How well do first-principles methods describe V3Rh (Pm-3n)?

### Superconducting temperature
| source | value | notes |
|---|---|---|
| r²SCAN | 0 K | calculated |
| lab | 0.38 K | A15 |

### Lattice constant a
| source | value | notes |
|---|---|---|
| r²SCAN | 4.752 Å | calculated |
| PBEsol | 4.719 Å | calculated |
| PBE | 4.774 Å | calculated |
| lab | 4.767 Å | A15, quenched from 1200 C, X-ray diffraction |
| lab | 4.784 Å | A15 |

### Volume
| source | value | notes |
|---|---|---|
| WC | 13.25 Å³/atom | calculated |
| LAK | 13.9 Å³/atom | calculated |
| r²SCAN | 13.37 Å³/atom | calculated |
| PBEsol | 13.13 Å³/atom | calculated |
| SevenNet-0 (machine-learned potential) | 13.65 Å³/atom | calculated |
| MACE-MPA-0 (machine-learned potential) | 13.41 Å³/atom | calculated |
| mBEEF | 13.27 Å³/atom | calculated |
| OFR2 | 13.23 Å³/atom | calculated |
| PBE | 13.6 Å³/atom | calculated |
| PET-OMat-S (machine-learned potential) | 13.63 Å³/atom | calculated |
| HSE06 | 13.15 Å³/atom | calculated |
| LDA | 12.83 Å³/atom | calculated |
| PET-MAD-S 1.6 (machine-learned potential) | 13.36 Å³/atom | calculated |
| lab | 13.54 Å³/atom | diffraction |

### Band gap
| source | value | notes |
|---|---|---|
| vdW-DF-C09 | 0.00 eV | calculated |
| AM05 | 0.00 eV | calculated |
| BLYP | 0.00 eV | calculated |
| HSE06 | 0.00 eV | calculated |
| optB86b-vdW | 0.00 eV | calculated |
| SCAN | 0.00 eV | calculated |
| WC | 0.00 eV | calculated |
| r²SCAN | 0.00 eV | calculated |
| LDA | 0.00 eV | calculated |
| PBE | 0.00 eV | calculated |
| mBEEF | 0.00 eV | calculated |
| PBEsol | 0.00 eV | calculated |
| LAK | 0.00 eV | calculated |
| OFR2 | 0.00 eV | calculated |
| lab | 0 eV | A15, a metal, no gap |